1. HgSbS3, nanosheet: GLLB-SC electron effective mass m* 0.48 mₑ
2. InGa2AlO6 [R3, rhombohedral], substitutional Cd impurity at the Al site (Cd_Al), 1/4 substitution: PBEsol+D3(BJ) net spin magnetization integrated over the cell 1 μ_B, maximum spin magnetic moment on a single atom 0.099 μ_B
3. Mg2SSe [R-3m], (11-20) surface, 5.6 Å film: r2SCAN calculated smallest direct gap 0.963 eV
4. MoZn7 [Fm-3m, cubic], substitutional Ag impurity at the Zn site (Ag_Zn) (next to 12 Zn), 1/28 substitution: PET-OMat-S (machine-learned potential) substitution energy -0.04 eV
5. Ga2BAl3N6 [P31m, trigonal], neutral interstitial O atom (O_i), supercell size: 36 atoms: HSE06 calculated widest gap in the density of states around EF 4.327 eV, calculated HOMO-LUMO gap 4.327 eV
6. germanium telluride, thin film exposing the (11-20) face, roughly 8 Å in thickness, outermost Ge sites occupied by Sn: LDA E_vac − E_VBM 4.47 eV
7. beta-germanium nitride [P6_3/m, hexagonal], neutral vacancy on the Ge sublattice (V_Ge), supercell size: 28 atoms: LDA average outward breathing displacement of the defect's nearest neighbours 0.008 Å, maximum host-atom displacement Δr_max 0.200 Å
8. In5As3Sb2(100) [Imm2, orthorhombic], 4.5 Å thick layer: LDA calculated smallest direct gap 1.464 eV [experimental value: InAs0.6Sb0.4 (random alloy without CuPt ordering, F-43m): band gap = 0.12 eV (film, 13 K, photoluminescence)]
9. Cr2VTe4 [C2/m, monoclinic]: PBE net magnetic moment μ 1.28 μB/atom
10. InGaSe2 [P6_3mc, hexagonal], nanosheet, number of layers: 3: optB88-vdW (remark: doubtful) E_vac − E_VBM 5.41 eV
11. Hf4TiC2N3 [Cm], neutral N vacancy (site 1 of 3), 30-atom cell, from the pure elements: PBEsol formation energy E_f 3.29 eV
12. Mg2CdZnO4 [P4/mmm, tetragonal]: HSEsol calculated widest gap in the density of states around EF 1.736 eV, calculated HOMO-LUMO gap 1.736 eV
13. V2CoNiSiGe [I2_12_12_1, orthorhombic]: PBE average distance from Ge to its 4 nearest neighbors 2.410 Å
14. Hf2CO [R-3m, rhombohedral]: PBEsol a 3.230 Å, cell parameter along the c axis 15.90 Å, crystal density 13.35 g/cm3, mean nearest-neighbor separation 2.258 Å, shortest interatomic contact 2.227 Å
15. In4GaBi5 [I-4m2], (100) surface, 7.2 Å film: r2SCAN (remark: doubtful: it includes the strain energy of another functional's geometry) surface energy σ 0.35 J/m2
16. Sn2S3Te(110) [Imm2, orthorhombic], 5.4 Å thick layer: PBE E_vac − E_VBM 4.87 eV